hexagonal perovskite Ba3ErRu2O9: calculated and measured properties

### Volume
| source | value | notes |
|---|---|---|
| DFT (r2SCAN) | 14.43 Å³/atom | calculated |
| lab | 14.41 Å³/atom | diffraction |
| lab | 14.43 Å³/atom | diffraction |